First-principles data

Task: estimate the DFT-LDA result for L10 PdPt (periodic 1/1 multilayer).
Answer: volume 14.4 Å³ per atom

Q: What does PET-OMAD-S (machine-learned potential) give for monoclinic PbSiSnGe [Pm, monoclinic] (periodic 2/2 multilayer)?
A: The volume is 28.9 Å³ per atom.

Task: estimate the PET-OMat-S (machine-learned potential) result for orthorhombic ordered In$_{0.5}$Al$_{0.5}$Sb$_{0.25}$As$_{0.25}$P$_{0.5}$ [Pmm2, orthorhombic] (periodic 3/3 multilayer).
Answer: volume 26.3 Å³ per atom

Task: estimate the DFT (PBE) result for orthorhombic YInOSe [Pmm2, orthorhombic].
Answer: volume 28.6 Å³ per atom

Task: estimate the DFT (PBEsol) result for hexagonal ZrWN$_{2}$ [P$\bar{6}$m2, hexagonal] (periodic 2/2 multilayer).
Answer: volume 10.9 Å³ per atom

Task: estimate the MACE-MPA-0 (machine-learned potential) result for monoclinic AlInGaP$_{3}$ [Pm, monoclinic] (periodic 1/1 multilayer).
Answer: volume 22.7 Å³ per atom

Task: estimate the DFT (PBEsol) result for cubic Mg$_{3}$Sb$_{2}$P$_{4}$ [P$\bar{4}$3m, cubic].
Answer: volume 25.3 Å³ per atom

Task: estimate the PET-OMat-S (machine-learned potential) result for tetragonal Zr$_{2}$NiPtGe$_{2}$ [P$\bar{4}$m2, tetragonal] (periodic 2/2 multilayer).
Answer: volume 18.5 Å³ per atom

Q: What does PET-OMat-S (machine-learned potential) give for Tl2TeCl6 [Fm-3m]?
A: The volume is 31.1 Å³ per atom.
When Tl2TeCl6 (Fm-3m) is measured, the volume is 28.68 Å³/atom (diffraction).

Q: What does PET-OMat-S (machine-learned potential) give for trigonal MnCdSn$_{2}$N$_{2}$P$_{2}$ [P3m1, trigonal] (periodic 2/2 multilayer)?
A: The volume is 19.4 Å³ per atom.

Q: What does DFT (PBEsol) give for tetragonal ordered ZrSi$_{0.5}$Ge$_{0.5}$O$_{4}$ [I$\bar{4}$, tetragonal]?
A: The volume is 10.1 Å³ per atom.

Task: estimate the DFT (PBEsol) result for NaAgCl2 [P4/nmm] (2 + 2 superlattice).
Answer: volume 20.9 Å³ per atom

Task: estimate the MACE-MPA-0 (machine-learned potential) result for hexagonal LaGe$_{2}$ [P6/mmm, hexagonal].
Answer: volume 24.4 Å³ per atom

Q: What does DFT (PBE) give for BaSrMoWO6 [P4mm] (1 + 1 superlattice)?
A: The volume is 13.2 Å³ per atom.

Task: estimate the MACE-MPA-0 (machine-learned potential) result for trigonal Ga$_{2}$Al$_{2}$SiCO$_{2}$ [P3m1, trigonal] (periodic 2/2 multilayer) (remark: doubtful: it relaxed to a cell whose proportions differ from the given one's by over 8%).
Answer: volume 14.5 Å³ per atom

Q: What does DFT (PBEsol) give for tetragonal ordered LaAl$_{0.5}$Ga$_{0.5}$O$_{3}$ [P4/mmm, tetragonal] (periodic 1/1 multilayer)?
A: The volume is 11.1 Å³ per atom.

Q: What does DFT (PBE) give for tetragonal HfCoNi [P$\bar{4}$m2, tetragonal] (periodic 2/2 multilayer)?
A: The volume is 13.7 Å³ per atom.

Task: estimate the PET-OMat-S (machine-learned potential) result for PrTaTe [P4/nmm].
Answer: volume 24.9 Å³ per atom

Q: What does PET-OMat-S (machine-learned potential) give for tetragonal Mg$_{3}$SSe$_{2}$ [I$\bar{4}$m2, tetragonal]?
A: The volume is 25.6 Å³ per atom.

Q: What does DFT (r2SCAN) give for cubic ordered Ba$_{0.5}$Sr$_{0.5}$HfO$_{3}$ [Fm$\bar{3}$m, cubic]?
A: The volume is 14.1 Å³ per atom.

Task: estimate the MACE-MPA-0 (machine-learned potential) result for MgCdO2 [P-4m2].
Answer: volume 14.5 Å³ per atom

Task: estimate the MACE-MPA-0 (machine-learned potential) result for cubic PtNiSi [F$\bar{4}$3m, cubic].
Answer: volume 14.1 Å³ per atom

Q: What does DFT (r2SCAN) give for PdAuSn4Bi4 [P2221] (2 + 2 superlattice)?
A: The volume is 27.0 Å³ per atom.

Task: estimate the PBE+D3 result for tetragonal Mg$_{2}$CdAsP [P$\bar{4}$m2, tetragonal] (periodic 2/2 multilayer).
Answer: volume 20.9 Å³ per atom

Q: What does DFT (PBEsol) give for monoclinic ordered Sn$_{0.5}$Ge$_{0.5}$Se [Cm, monoclinic]?
A: The volume is 24.7 Å³ per atom.

Q: What does CHGNet 0.3.0 (machine-learned potential) give for tetragonal ordered CdTe$_{0.5}$Se$_{0.5}$ [P4/nmm, tetragonal] (periodic 4/4 multilayer) (remark: doubtful: it relaxed to a cell whose proportions differ from the given one's by over 8%)?
A: The volume is 28.6 Å³ per atom.

Task: estimate the DFT (r2SCAN) result for Ni2SnBi [P-6m2] (3 + 3 superlattice).
Answer: volume 18.1 Å³ per atom

Q: What does DFT-LDA give for orthorhombic NbWMo [Fmm2, orthorhombic]?
A: The volume is 15.8 Å³ per atom.

Task: estimate the PET-OMat-S (machine-learned potential) result for tetragonal ordered BaZr$_{0.5}$Ti$_{0.5}$O$_{3}$ [P4/mmm, tetragonal] (periodic 2/2 multilayer).
Answer: volume 14.2 Å³ per atom

Task: estimate the DFT-LDA result for rhombohedral BiScO$_{3}$ [R3c, rhombohedral].
Answer: volume 13.2 Å³ per atom
Measurements on BiScO3 (C2) find a volume of 13.73 Å³/atom (diffraction).

Q: What does PET-MAD-S 1.6 (machine-learned potential) give for tetragonal NaMgAs [P4/nmm, tetragonal]?
A: The volume is 22.7 Å³ per atom.
In the lab, NaMgAs (P4/nmm) shows a volume of 23.26 Å³/atom (diffraction).

Q: What does DFT (r2SCAN) give for monoclinic HfZrCN [Pm, monoclinic] (periodic 2/2 multilayer)?
A: The volume is 12.3 Å³ per atom.